According to r2SCAN, HfRhIrCu (Pmmm) has an atomic volume of 14.7 Å3/atom.
At the r²SCAN+rVV10 level, Cs₄Fe₂S₅ (P1̄) shows an atomic volume of 31.3 Å3/atom.
According to r2SCAN, Ti₄Pt₅Al (P4/mmm) has an atomic volume of 15.5 Å3/atom.
According to r2SCAN, Ca₆Zn₅Al (Cmmm) has an atomic volume of 24.6 Å3/atom.
At the r2SCAN level, CeFe₂Si₂ (I4/mmm) shows an atomic volume of 16.4 Å3/atom.
According to r2SCAN, Ca₆Zn₅Sn (Immm) has an atomic volume of 25.1 Å3/atom.
At the r²SCAN+U level, SmMn₇O₁₂ (Im3̄) shows an atomic volume of 10.3 Å3/atom.
At the r2SCAN level, Hf₃Zr₂Ni₂ (C2/m) shows an atomic volume of 19.2 Å3/atom.
According to r2SCAN, PrMgPt (P6̄2m) has an atomic volume of 23.0 Å3/atom. As measured, it has a volume of 22.48 Å³/atom (diffraction).
According to r2SCAN, ZrRh4Pt7 (P-1) has an atomic volume of 15.2 Å3/atom.
At the r²SCAN+U+rVV10 level, K₃MnBr₅ (I4/mcm) shows an atomic volume of 31.7 Å3/atom.
At the r²SCAN+rVV10 level, KNpH₂Br₈ (P1̄) shows an atomic volume of 31.5 Å3/atom.
According to r2SCAN, HfCuZn2 (Cmcm) has an atomic volume of 15.3 Å3/atom.
At the r2SCAN level, Fe₅Rh₄Pd (P4/mmm) shows an atomic volume of 13.5 Å3/atom.
According to r2SCAN, Na₄YbGe₂Se₆ (C2) has an atomic volume of 25.0 Å3/atom.
According to r²SCAN+rVV10, K₄Ce₃InS₈ (R3̄m) has an atomic volume of 26.9 Å3/atom.